Simulation summary

In the lab, ZnO (Fm-3m) shows a bulk modulus of 202.5 GPa (powder, 300 K, high-pressure X-ray diffraction). rock-salt ZnO in Fm-3m was studied in r²SCAN, where its bulk elastic modulus equals 193 GPa.
Within PET-OMat-S+D3(BJ) (machine-learned potential), Sc2In3AlN6 in P2/m, No. 10 is found to have a bulk elastic modulus of 184 GPa.
ScIn2GaO6 in R3 was studied in SevenNet-l3i5 (machine-learned potential), where its bulk elastic modulus equals 167 GPa.
Mg2In4SbAs in Cc, No. 9 was studied in PET-OMat-S (machine-learned potential), where its bulk elastic modulus equals 28 GPa.
Within MACE-MPA-0 (machine-learned potential), CoPtSi2 in Pmc21 is found to have a bulk elastic modulus of 187 GPa.
Within PET-OMat-S (machine-learned potential), CoNi2Sn2S2 in C2/m, No. 12 is found to have a bulk elastic modulus of 79 GPa.
Si3Ge3N8 in R-3m, No. 166 was studied in GGA-PBEsol, where its bulk elastic modulus equals 272 GPa.
TaNbC in P3m1, No. 156 was studied in GGA-PBEsol, where its bulk elastic modulus equals 254 GPa.
AlInGa6P4As4 in P1, No. 1 was studied in PET-MAD-S 1.6+D3(BJ) (machine-learned potential), where its bulk elastic modulus equals 72 GPa.
Within SevenNet-0+D3(BJ) (machine-learned potential), Ga2BP3 in Pm, No. 6 is found to have a bulk elastic modulus of 92 GPa.
Within MACE-MPA-0 (machine-learned potential), Ni4Si3Ge in Pm, No. 6 is found to have a bulk elastic modulus of 157 GPa.
Within r²SCAN, La3Te2S in I4/mmm, No. 139 is found to have a bulk elastic modulus of 61 GPa.
BeSnAs2 in R3m, No. 160 was studied in BLYP+D3(BJ) (remark: doubtful), where its bulk elastic modulus equals 101 GPa.
Li6AsPO8 in Pm was studied in GGA-PBEsol, where its bulk elastic modulus equals 71 GPa.
Si4GeC3 in P-43m, No. 215 was studied in GGA-PBE, where its bulk elastic modulus equals 153 GPa.
InGa2Al2Sb5 in Imm2 was studied in PET-OMAD-S+D3(BJ) (machine-learned potential), where its bulk elastic modulus equals 52 GPa.
Sr2HfTiO6 in P4mm, No. 99 was studied in SevenNet-l3i5 (machine-learned potential), where its bulk elastic modulus equals 139 GPa.
Pt6LiPd3 in Pm, No. 6 was studied in PET-OMat-S (machine-learned potential), where its bulk elastic modulus equals 190 GPa.
SnPbSe2 in P4/mmm was studied in LDA, where its bulk elastic modulus equals 61 GPa.
Within RPBE, In2SbAs in P-4m2, No. 115 is found to have a bulk elastic modulus of 38 GPa.
Within GGA-PBEsol, CdMg3Te4 in Pm, No. 6 is found to have a bulk elastic modulus of 37 GPa.
Within SevenNet-l3i5 (machine-learned potential), InGaN2 in P-4m2, No. 115 is found to have a bulk elastic modulus of 147 GPa.
Within PET-OMat-S (machine-learned potential), Al3GaSb4 in P-43m, No. 215 is found to have a bulk elastic modulus of 49 GPa.
Within MACE-MPA-0 (machine-learned potential), La4Hf2ZrO12 in R-3, No. 148 is found to have a bulk elastic modulus of 143 GPa.
Fe3CoPdNi in P4mm was studied in SevenNet-0 (machine-learned potential), where its bulk elastic modulus equals 103 GPa.
Mg6SiSnGe in Imm2, No. 44 was studied in GGA-PBEsol, where its bulk elastic modulus equals 51 GPa.
Within MACE-MPA-0+D3(BJ) (machine-learned potential), Sn4SeS7 in P3m1, No. 156 is found to have a bulk elastic modulus of 40 GPa.
Within MACE-MPA-0 (machine-learned potential), Si6C3Sn2Ge in Cm, No. 8 is found to have a bulk elastic modulus of 91 GPa.
Within PET-OMat-S (machine-learned potential), Co4C in Pm-3m, No. 221 is found to have a bulk elastic modulus of 216 GPa.
Within GGA-PBE, NaLiSn4As4 in P2/m, No. 10 is found to have a bulk elastic modulus of 33 GPa.
Y2AgAuTi4O12 in Pm, No. 6 was studied in MACE-MPA-0 (machine-learned potential), where its bulk elastic modulus equals 127 GPa.
Si5C3 in P-43m, No. 215 was studied in LDA, where its bulk elastic modulus equals 172 GPa.